Simulation summary

Within HSE06+D3, Ca12Al14O33 (calcium aluminum oxide) [I-4] is found to have a unit cell dimension a of 11.911 angstrom and a unit-cell edge length c of 11.819 angstrom.
Measurements on FeSi (P213) find a = 4.486 Å (B20 cubic chiral, single crystal, 300 K, single-crystal X-ray diffraction). epsilon-FeSi [P2_13] was studied in DFT (PBE), where its unit cell dimension a equals 4.448 angstrom.